Calculated properties

Within PW91, NaScMn2O6 [I-42m] (remark: not the ground state; doubtful: it includes the strain energy of another functional's geometry) is found to have an enthalpy of formation of -2.20 eV per atom. Within PBE, SnSi2 [Cm, No. 8] (remark: doubtful: it includes the strain energy of another functional's geometry) is found to have an enthalpy of formation of 0.13 eV per atom. Cd4HgS5 [P6_3mc, No. 186] was studied in PBE+D3 (remark: doubtful: it includes the strain energy of another functional's geometry), where its enthalpy of formation equals -0.60 eV per atom. Within r2SCAN, WMoSe6 [Cmmm, No. 65] (remark: doubtful: it includes the strain energy of another functional's geometry) is found to have an enthalpy of formation of 0.12 eV per atom. Mg14MoGa [Amm2, No. 38] was studied in PBE+D3(BJ)-ATM (remark: doubtful: it includes the strain energy of another functional's geometry), where its enthalpy of formation equals 0.08 eV per atom. Within LDA, Ge2TeSe [Pmc2_1, No. 26] (remark: doubtful: it includes the strain energy of another functional's geometry) is found to have an enthalpy of formation of -0.09 eV per atom. TaNb3Mo2C3 [P3m1] was studied in r2SCAN, where its enthalpy of formation equals -0.49 eV per atom. Ti3Se2O4 [C2] was studied in SCAN (remark: doubtful: it includes the strain energy of another functional's geometry), where its enthalpy of formation equals -2.45 eV per atom. ZnGe2SnO5 [P3m1] was studied in rVV10, where its enthalpy of formation equals -1.26 eV per atom. Within PBE, In2Ga3N5 [C2, No. 5] is found to have an enthalpy of formation of -0.18 eV per atom. TiHfGe2Si2 [C2] was studied in LDA (remark: doubtful: it includes the strain energy of another functional's geometry), where its enthalpy of formation equals -0.54 eV per atom. Sn2Pb3Si3 [Cm] was studied in optB88-vdW (remark: doubtful: it includes the strain energy of another functional's geometry), where its enthalpy of formation equals 0.36 eV per atom. Within PBEsol, PbHg2ZnTe4 [P1, No. 1] is found to have an enthalpy of formation of -0.18 eV per atom. sodium tantalum oxide (NaTaO3) [R3c, No. 161] was studied in MACE-MPA-0 (machine-learned potential), where its enthalpy of formation equals -2.81 eV per atom. When NaTaO3 (orthorhombic perovskite, Pnma) is measured, the formation enthalpy is -1378 kJ/mol, or -2.856 eV/atom (powder, 298 K, oxide melt solution calorimetry with thermochemical cycle). TiCrP4 [Pnnm, No. 58] was studied in PBE, where its enthalpy of formation equals -0.49 eV per atom. ZrTaSi [Ima2] was studied in PBEsol, where its enthalpy of formation equals -0.69 eV per atom. Within r²SCAN+rVV10, Ru2Pt [R32] (remark: doubtful: it includes the strain energy of another functional's geometry) is found to have an enthalpy of formation of 0.07 eV per atom. RuWO5 [Amm2, No. 38] was studied in PBE (remark: doubtful: it includes the strain energy of another functional's geometry), where its enthalpy of formation equals -1.59 eV per atom. InGa2As3 [P3m1, No. 156] was studied in PBEsol+D3(BJ) (remark: doubtful: it includes the strain energy of another functional's geometry), where its enthalpy of formation equals -0.22 eV per atom. Within PBE, TaNbSe5 [Pmn21] is found to have an enthalpy of formation of -0.48 eV per atom. LaLuTi2O6 [I-42m, No. 121] was studied in SevenNet-l3i5 (machine-learned potential), where its enthalpy of formation equals -3.15 eV per atom. PbSi3C2Ge2 [Cm, No. 8] was studied in MACE-MPA-0 (machine-learned potential), where its enthalpy of formation equals 0.29 eV per atom. IrRu3 [R-3m, No. 166] was studied in LDA (remark: doubtful: it includes the strain energy of another functional's geometry), where its enthalpy of formation equals 0.09 eV per atom. Within LAK, GeHfO4 [P321] (remark: doubtful: it includes the strain energy of another functional's geometry) is found to have an enthalpy of formation of -2.68 eV per atom.